C4H7N3O (P21/c): calculated and measured properties

Volume: calculated: r²SCAN+rVV10 8.41 Å³/atom | expt.: 8.95 Å³/atom (150 K, diffraction)